With r2SCAN, we obtain for Ba2BiO6Os [#148] (at 3 GPa) (remark: not the ground state; without LO-TO splitting) a maximum zone-center phonon frequency (no LO-TO splitting) of 752 cm⁻¹.

With r2SCAN+D4, we obtain for K2NiF4-type dicalcium silicate (under biaxial strain of +2% in the (100) plane, other dimensions fixed) (remark: without LO-TO splitting) a maximum zone-center phonon frequency (no LO-TO splitting) of 740 cm⁻¹.

With PBEsol, we obtain for B2PSb [#160] (+1.5% (0001) biaxial strain) (remark: without LO-TO splitting) a maximum zone-center phonon frequency (no LO-TO splitting) of 755 cm⁻¹.

With PBEsol, we obtain for CsKTl2O2 [Cm] (remark: without LO-TO splitting) a maximum zone-center phonon frequency (no LO-TO splitting) of 357 cm⁻¹.

Calculations on BaN2Sr4Te2 [#12] with r2SCAN (remark: without LO-TO splitting) yield a maximum zone-center phonon frequency (no LO-TO splitting) of 444 cm⁻¹.

Calculations on tetragonal scheelite bismuth vanadate (under uniaxial strain of +2% in the [001] direction) with PBEsol (remark: without LO-TO splitting) yield a maximum zone-center phonon frequency (no LO-TO splitting) of 809 cm⁻¹. When unstrained BiVO4 (monoclinic, C2/c) is measured, the highest zone-centre phonon is 825 cm⁻¹ (powder, Raman spectroscopy).

Calculations on Li4PbSb2 [#166] with HSE06 (remark: without LO-TO splitting) yield a maximum zone-center phonon frequency (no LO-TO splitting) of 358 cm⁻¹.

Calculations on Fe2Ti3Zn [#123] (at 7.5 GPa) with HSE06 (remark: without LO-TO splitting) yield a maximum zone-center phonon frequency (no LO-TO splitting) of 387 cm⁻¹.